Calculated properties

[r2SCAN meta-GGA] orthorhombic PdSe2, neutral vacant Se site, 24-atom cell: density of states within about 0.4 eV of the Fermi energy = 0.605 states/eV per atom
[PBE+D3(BJ)] MoW3O8 (P-6m2): hole effective mass (harmonic mean over directions) = 0.494 m₀
[r2SCAN meta-GGA] rhombohedral Sn3S2Se4 (R3), two-dimensional (2D) nanosheet, 1 layer: calculated Eg (direct) = 1.587 eV
[DFT (PBE)] Sn3Ge3H2, sheet: density of states within about 0.2 eV of the Fermi energy = 0.035 states/eV per atom
[MACE-MPA-0 (machine-learned potential)] c-BN, Si incorporated on the N sublattice, 1 in 27: energy of substitution = 10.7 eV
[PBEsol+D3(BJ)] tetragonal Hg2MgSeTe2(100) surface (I-4m2), 6.9 Å film: electron affinity (EA) = 4.4 eV
[SevenNet-0 (machine-learned potential)] orthorhombic Ta2VC3(001) surface (Immm), 9.2 Å film: specific surface energy = 3.0 J/m²
[DFT (PBEsol)] Ge3N4 (I-43d), C substituting for N, 3.12% C: unit-cell edge length a = 6.824 Å, mean dopant-site bond length (CN = 3) = 1.899 Å, relative change in volume per atom = 0.501 %
[DFT (PBE)] orthorhombic Ba2ZrTiO6 (Pmm2): unit-cell edge length a = 4.148 Å, unit cell dimension b = 8.197 Å, cell parameter along the c axis = 4.229 Å, density = 5.888 g/cm3, mean nearest-neighbour distance = 2.158 Å, Ba–neighbour distance averaged over the 12 closest atoms = 2.942 Å
[r2SCAN meta-GGA] rhombohedral B6P (R-3m), S incorporated on the P sublattice, 1 in 4: calculated max. energy gap near EF = 1.021 eV, calculated electronic gap between occupied and empty levels = 0.435 eV [expt.: undoped B6P (R-3m): band gap = 3.35 eV]
[PBE+U+D3(BJ)] tetragonal Na3Cu2F5(110) surface (I4/mmm), 4.8 Å film: electron affinity (EA) = 3.0 eV
[DFT (PBE)] MoCoSi, film with its surfaces parallel to the (110) planes, about 8 Å thick (on the ordered crystal's own axes): ionization energy = 4.7 eV
[DFT (PBEsol)] tetragonal ordered Al0.5Ga0.5P (P-4m2): highest phonon frequency at q = 0 for the cell used in the calculation = 434.4 1/cm
[DFT (PBE)] orthorhombic Nb5Ge3 (Fmmm), neutral vacant Nb site (4-fold site), 32-atom cell, Nb-rich (remark: doubtful: it includes the strain energy of another functional's geometry): ΔEf = 1.2 eV
[DFT (PBE)] hcp Hf(11-20) surface (P63/mmc), 9.6 Å film: specific surface energy = 1.8 J/m²
[PET-OMAD-S (machine-learned potential)] trigonal In2AlP2As (P3m1) (remark: without LO-TO splitting): maximum zone-center phonon frequency (no LO-TO splitting) = 414 1/cm